DFT results

* ScGaAl2N4 (Pm), [001], [010] shear strain component = +5.4%: HSE calculated VBM–CBM gap 4.34 eV
* FePdNiPt (P4/mmm): MACE-MPA-0 (machine-learned potential) mean atomic volume 13.8 Å³ per atom
* zinc-blende aluminum monophosphide (F-43m), -1.6% uniaxial strain parallel to [110]: GW (G0W0@PBE) calculated minimum direct band gap 4.075 eV; vs lab value: unstrained AlP (F-43m): smallest direct gap 3.62 eV (experimental value from Madelung's handbook)
* InGaN2 (R3m): TPSS mean atomic volume 13.8 Å³ per atom
* LiScAuSn (F-43m): GGA-PBEsol softest optical mode frequency at q = 0 (negative if unstable) 110.7 1/cm
* AgInPBr (P2/m), under an applied pressure of 6 GPa: DFT-LDA DOS within ~0.4 eV of EF 0.274 states/eV per atom
* YHf2Zr (Pmm2): DFT-LDA DOS within ~0.2 eV of EF 0.800 states/eV per atom, mean carrier speed at the Fermi energy 2.853 10⁵ m/s
* CdMnO2 (P3m1), at the lattice parameters of CdZnO2: GGA-PBEsol DOS within ~0.4 eV of EF 0.192 states/eV per atom, spin polarisation of the electronic states near the Fermi level 51.54 %, max. atomic spin moment ms 4.334 Bohr magnetons
* PdNi2 (Immm), without spin polarization: WC (remark: doubtful: it includes the strain energy of another functional's geometry) ΔE relative to the ferromagnetic (FM) start 63.22 meV per Ni atom
* anatase-type ZrO2 (I41/amd): GGA-PBE (remark: doubtful: it includes the strain energy of another functional's geometry) formation enthalpy -3.45 eV per atom; vs lab value: ZrO2 (monoclinic, P21/c): formation enthalpy -261.5 kcal/mol, or -3.78 eV/atom (298 K)
* LiF (lithium fluoride), under biaxial strain of +1% in the (001) plane: r²SCAN strain energy 0.819 meV atom⁻¹, mean in-plane stress σ∥ (positive = tensile) 1.501 GPa
* Ta3VO8 (P2/m), under biaxial strain of -2% in the (001) plane: GGA-PBE net magnetization 0.21 Bohr magnetons per atom